First-principles data

When rhombohedral In₂NSb (R3m) is calculated with DFT-r2SCAN, the calculated E_gap is 0.00 eV.
When an ultrathin sheet of HfTi₂Se₆ (+2.4% uniaxial strain in its plane, at right angles to a shortest lattice vector, other dimensions held) is calculated with TPSS, the calculated E_gap is 0.00 eV.
When tetragonal Cs₂CdF₂Cl₂ (P4/mmm) is calculated with PBE0, the calculated E_gap is 5.54 eV.
We ran HSE03 on Cu2GaAlO4 (P2/m) and found that its calculated E_gap is 2.72 eV. Experimentally, CuAl0.5Ga0.5O2 (alloy, R-3m) has a band gap of 2.84 eV (optical absorption).